DFT results

Fe4SnSe3S2 in P1 | r2SCAN+rVV10 | mass per unit volume 4.88 g/cc | energy relative to competing phases 37 meV per atom | energy of cohesion 4.17 eV per atom | density of states at the Fermi energy 0.15 per eV per atom
Bi3NbO5 in P-1 | r2SCAN+rVV10 | volume per atom 18 Å³/atom
nickel(II) tungstate in P312 | r2SCAN+U (remark: the magnetic order is undecided) | max. atomic moment 1.69 μB | net magnetization 0.12 T | FM stabilisation energy against the most favourable competing order -7.1 meV per magnetic atom; vs lab value: NiWO4 (P2/c): ordered moment = 2.25 μB (single crystal, for Ni, single-crystal neutron diffraction)
NaCo2F6 in P312 | r2SCAN+U | mass per unit volume 3.72 g/cc | energy relative to competing phases 28 meV per atom
BeAlVO4 in Pnma | r2SCANh | r2SCANh band gap 1.90 eV | difference between the direct and fundamental band gaps (r2SCANh) 0.00 eV
Ac8Ru4O19 in P-4 | HSE06 | calculated E_g (direct) 2.00 eV
BaAlO2(O2) in P-1 | r²SCAN (remark: the magnetic order is undecided) | total magnetic moment per atom 0.1 μ_B/atom
Cr2CN in C2/m | r²SCAN | volume per atom 9 Å³/atom
TaSiO4 in Pnma | r²SCAN | volume per atom 11 Å³/atom
CsK2LiGe2Si2 in P212121, (001) surface | r²SCAN | γ_surf 0.2 J/m²
B1 magnesia | r²SCAN | mass per unit volume 3.60 g/cc | energy of cohesion 5.25 eV per atom; vs lab value: density = 3.58 g/cm³ (periclase, 298 K), cohesive energy = 993 kJ/mol
post-perovskite NaCoF3 | r2SCAN+U | max. atomic moment 2.63 μB | net magnetization 0.00 T | FM stabilisation energy against the most favourable competing order -9 meV per magnetic atom; vs lab value: NaCoF3 (Pnma): ordered moment = 2.89 μB (for Co, 4 K, powder neutron diffraction)
Fe6BeSi in P-6m2 | r²SCAN | mass per unit volume 6.95 g/cc | energy relative to competing phases 86 meV per atom | energy of cohesion 4.63 eV per atom | density of states at the Fermi energy 0.49 per eV per atom
Ta2SbO7 in Cc | r2SCAN+rVV10 | volume per atom 12 Å³/atom
zinc thioaluminate in I-4, no spin | r2SCAN+rVV10 | mass per unit volume 2.86 g/cc | energy of cohesion 4.27 eV per atom; vs lab value: ZnAl2S4 (wurtzite, P63mc): density = 2.65 g/cm³
NbMn2 in I4/mmm | r2SCAN+rVV10 | total magnetic moment per atom 0.0 μ_B/atom